Simulation summary

| Compound | Space group | Case | Theory | Remark | ω_max(Γ) [cm^-1] | expt. |
|---|---|---|---|---|---|---|
| tetragonal LaLuAl2O6 | I-42m, No. 121 | - | SevenNet-l3i5 (machine-learned potential) | without LO-TO splitting | 726 | - |
| tetragonal Ag2CuAl | P4/mmm, No. 123 | pressurized to 16 GPa | PBEsol | without LO-TO splitting | 315 | - |
| trigonal Te | P3_121, No. 152 | pressurized to 3 GPa | r2SCAN+rVV10 | without LO-TO splitting | 135 | Te (P3221) at ambient pressure: highest zone-centre phonon 142 cm⁻¹ (Raman) |
| PtNi5Si3 | Amm2 | - | PET-OMat-S (machine-learned potential) | doubtful: it relaxed to a cell whose proportions differ from the given one's by over 8%; without LO-TO splitting | 426 | - |
| orthorhombic Sr2ZrSnO6 | Pmm2, No. 25 | - | SevenNet-l3i5 (machine-learned potential) | without LO-TO splitting | 742 | - |
| BN | - | sheet | PBE | without LO-TO splitting | 1345 | - |
| ceria (CeO2) | - | - | PBE | without LO-TO splitting | 415 | highest zone-centre phonon 462 cm⁻¹ (cubic fluorite, powder, Raman spectroscopy) |
| trigonal Al2NP | P3m1, No. 156 | -0.75% (10-10) biaxial strain | MACE-MPA-0 (machine-learned potential) | without LO-TO splitting | 653 | - |
| trigonal Pt7Ge2Si2 | P3m1, No. 156 | - | SevenNet-l3i5 (machine-learned potential) | without LO-TO splitting | 347 | - |
| orthorhombic Zr3Ag3Hg2 | Pmm2, No. 25 | - | PET-MAD-S 1.6 (machine-learned potential) | without LO-TO splitting | 191 | - |
| PtS2 | - | atomically thin sheet, using the PtSe2 cell parameters | PET-OMAD-S+D3(BJ) (machine-learned potential) | without LO-TO splitting | 326 | - |
| half-Heusler ZrCoBi | - | uniaxial [110] strain of +0.75% | PET-OMAD-S (machine-learned potential) | without LO-TO splitting | 220 | - |
| antiferrodistortive SrTiO3 | - | - | rigid-ion Morse (force field) | doubtful: this method may have relaxed the cell to another structure than the given one; without LO-TO splitting | 689 | SrTiO3 (cubic perovskite, Pm-3m): highest zone-centre phonon 546 cm⁻¹ (earlier experimental reports) |
| ZrHf2S4Se2 | P3m1 | - | PET-OMat-S+D3(BJ) (machine-learned potential) | without LO-TO splitting | 336 | - |
| Pb2BiNbO6 | P4/mmm | - | SevenNet-0 (machine-learned potential) | without LO-TO splitting | 725 | - |
| Sb2Te3 | R-3m | -1.5% uniaxial strain along [11-20] | PET-OMAD-S+D3(BJ) (machine-learned potential) | without LO-TO splitting | 165 | unstrained Sb2Te3 (rhombohedral, R-3m): highest zone-centre phonon 165 cm⁻¹ (Raman spectroscopy) |
| tetragonal AgCuSc2S4 | I-4, No. 82 | - | PBEsol | without LO-TO splitting | 361 | - |
| vacancy-ordered double perovskite Cs2HfI6 | - | - | PBEsol | without LO-TO splitting | 151 | - |
| tetragonal Hf3GeO8 | P-4m2, No. 115 | - | PBEsol | without LO-TO splitting | 724 | - |
| tetragonal Ba2BiTaO6 | I4/m, No. 87 | uniaxial [001] strain of +2.4% | LDA | without LO-TO splitting | 768 | - |
| wurtzite CdSe | - | - | RPBE+D3 | without LO-TO splitting | 177 | - |
| ScB2AlN4 | P-42m | - | PBEsol | without LO-TO splitting | 865 | - |
| rutile GeO2 | P42/mnm | +2.4% biaxial strain in the (001) plane | r2SCAN | without LO-TO splitting | 812 | unstrained GeO2 (rutile, P42/mnm): highest zone-centre phonon 870 cm⁻¹ (single crystal, nonpolarized backscattering Raman) |
| HfSnS4 | P2/m | - | r2SCAN+rVV10 | without LO-TO splitting | 336 | - |
| PtCoNi2Si8 | P4mm | - | PET-OMat-S (machine-learned potential) | without LO-TO splitting | 396 | - |
| cubic Ta2MoHg | Fm-3m, No. 225 | pressurized to 12 GPa | LDA | without LO-TO splitting | 207 | - |
| trigonal PbSi7C8 | P3m1, No. 156 | pressurized to 20 GPa | PET-OMat-S (machine-learned potential) | without LO-TO splitting | 982 | - |
| SnSiO4 | Cmmm | +0.75% biaxial strain in the (001) plane | PBEsol | without LO-TO splitting | 811 | - |
| cubic GaSb | - | +1.5% (110) biaxial strain | revPBE+D3(BJ) | without LO-TO splitting | 224 | unstrained GaSb (zinc blende, F-43m): highest zone-centre phonon 225.6 cm⁻¹ (Raman scattering) |
| trigonal PbSiP2 | P3m1, No. 156 | pressurized to 2 GPa | PBE+D3(BJ) | without LO-TO splitting | 537 | - |
| trigonal Nb2CoCuSn2 | P3m1, No. 156 | - | PET-OMat-S (machine-learned potential) | without LO-TO splitting | 225 | - |
| rock-salt ZnO | Fm-3m, No. 225 | +3% (001) biaxial strain | PBE | without LO-TO splitting | 328 | unstrained ZnO (P63mc): highest zone-centre phonon 551.7 cm⁻¹ (single crystal, 10 K, inelastic neutron scattering) |